Calculated properties

At the revTPSS level, tetragonal lead titanate shows an average volume per atom of 12.5 Å³ per atom. Experimentally, it has a volume of 12.63 Å³/atom (diffraction).

According to RPBE, half-Heusler TiNiSb has a net magnetization of 0.00 Bohr magnetons per atom.